Calculated properties

PET-OMat-S (machine-learned potential) gives VTaO4 in Cmmm a cell volume per atom of 12 A^3/atom.

MACE-MPA-0 (machine-learned potential) predicts that MnSe in Fm-3m has a cell volume per atom of 20 A^3/atom. Experiment gives MnSe (P63mc) a volume of 24.70 Å³/atom (diffraction).